MACE-MPA-0 (machine-learned potential) run on SrCaSn2O6 (P4/mmm) finished: heat of formation = -2.29 eV/atom
PBE0@PBE run on CaZn3O4 (Amm2) finished: calculated direct band gap = 3.647 eV
LDA run on potassium chloropalladite (P4/mmm), +1.5% (001) biaxial strain, out-of-plane dimension fixed finished: calculated direct band gap = 1.405 eV; vs measured: unstrained K2PdCl4 (P4/mmm): optical gap = 1.83 eV (single crystal, 8 K, optical absorption)
SevenNet-0 (machine-learned potential) run on Cs3PBr6 (Fm-3m) finished: c11 = 27.96 GPa, c12 = 5.78 GPa, c44 = -3.26 GPa
PBE run on Nb2AsP (Imm2), -1% axial strain in the [100] direction (remark: doubtful) finished: DOS within ~0.2 eV of E_F = 0.187 states/eV per atom
LDA run on γ-titanium monoaluminide (P4/mmm) finished: heat of formation = -0.43 eV/atom; vs measured: formation enthalpy = -72.7 kJ/mol
PBEsol run on Sr4GeSeTe4 (R3m) finished: CBM effective mass = 0.25 m0
PBEsol run on ZnScGaC2 (P-4m2) finished: heat of formation = 0.55 eV/atom
MACE-MPA-0 (machine-learned potential) run on Sc2InGaO6 (R3) finished: lowest Γ-point phonon frequency excluding acoustic modes (imaginary reported as negative) = 150.5 cm-1
PBE0@PBE run on PbGe3SSe3 (Pm) finished: calculated energy band gap = 1.65 eV
PET-MAD-S 1.6 (machine-learned potential) run on B5AlN6 (R3), +2% axial strain in the [0001] direction finished: total energy per atom referenced to zero strain = 5.356 meV/atom, uniaxial stress (+ tensile, − compressive) = 12.84 GPa
HSEsol run on NaZnP (P4/nmm) finished: calculated energy band gap = 1.75 eV
SevenNet-l3i5 (machine-learned potential) run on MgZnSiO4 (I2_12_12_1) finished: heat of formation = -2.40 eV/atom
PET-MAD-S 1.6 (machine-learned potential) run on Cd2TiSnO6 (R3), biaxially strained by +1.6% in the (0001) plane finished: total energy per atom referenced to zero strain = 6.277 meV/atom, ⟨σ_∥⟩ (tension positive) = 5.072 GPa
PBEsol run on Cd2Zn2STe3 (Cm) finished: mean Cd-site bond distance (CN = 4) = 2.719 Å
SevenNet-0 (machine-learned potential) run on Ru2Co2CuAl3 (P2/m) finished: bulk modulus B_0 = 158 GPa
r²SCAN+rVV10 run on TlHg3 (Pm-3m), keeping the MgHg3 lattice finished: DOS within ~0.2 eV of E_F = 0.246 states/eV per atom
SevenNet-0 (machine-learned potential) run on MgHg7O8 (P3m1) finished: isotropic shear modulus μ (Hill approximation) = 11.86 GPa, E_Hill = 33.96 GPa, c11 = 91.98 GPa, c12 = 68.30 GPa, c13 = 77.13 GPa, c33 = 137.1 GPa
MACE-MPA-0 (machine-learned potential) run on Sc3BPb (Pm-3m) finished: cell volume per atom = 20.6 Å³ per atom; vs measured: volume = 19.75 Å³/atom (diffraction)
PBEsol run on NbSe2, sheet, +1% biaxial strain in its plane finished: work function = 5.62 eV
PBE run on Ag6STeI2 (C2), -0.75% axial strain in the [001] direction finished: CBM effective mass = 0.09 m0
GLLB-SC run on GeSi2O6 (C222), -0.5% axial strain in the [100] direction finished: calculated direct band gap = 8.245 eV
r²SCAN+D4 run on bismuth sulphide (R-3m) finished: cell volume per atom = 26.3 Å³ per atom; vs measured: Bi2S3 (Pnma): volume = 24.91 Å³/atom (diffraction)
PBE run on LaCoSb3 (C2/m) finished: DOS within ~0.2 eV of E_F = 0.450 states/eV per atom
PBE+D3 run on luzonite-type In3GaAs4 (P-43m) finished: cell volume per atom = 27.4 Å³ per atom
LDA run on cubic barium metatitanate (Pm-3m) (remark: doubtful: it includes the strain energy of another functional's geometry) finished: ΔE (vs. P4mm phase) = -0.11 meV/atom
PBEsol run on Sn3S2Se (P2/m) finished: crystallographic density D_x = 5.648 g cm⁻³, average nearest-neighbor distance = 2.885 Å, lattice parameter a = 7.106 Å, lattice constant b = 4.107 Å, c-axis lattice parameter = 10.06 Å, β angle of the conventional unit cell = 90.02 deg
HSE06+D3(BJ) run on LiCuBr2, sheet, uniaxially strained in-plane by -1%, normal to a shortest lattice vector finished: calculated energy band gap = 4.06 eV
rev-vdW-DF2 run on γ-GeTe (Pnma), +1% biaxial strain in the (001) plane finished: cell volume per atom = 27.4 Å³ per atom; vs measured: unstrained GeTe (Fm-3m): volume = 27.16 Å³/atom (diffraction)
MACE-MPA-0 (machine-learned potential) run on Rb5Cl3Br2 (Immm), biaxially strained by +0.5% in the (001) plane finished: total energy per atom referenced to zero strain = 0.125 meV/atom, ⟨σ_∥⟩ (tension positive) = 0.102 GPa
PET-OMAD-S+D3(BJ) (machine-learned potential) run on In3GaSe3S (P3m1), biaxially strained by +0.8% in the (0001) plane finished: total energy per atom referenced to zero strain = 0.906 meV/atom, ⟨σ_∥⟩ (tension positive) = 0.711 GPa
MEAM (force field) run on 24R-carborundum, biaxially strained by +3% in the (0001) plane finished: cell volume per atom = 10.9 Å³ per atom; vs measured: unstrained SiC (24-layer polytype, R3m): volume = 10.37 Å³/atom (diffraction)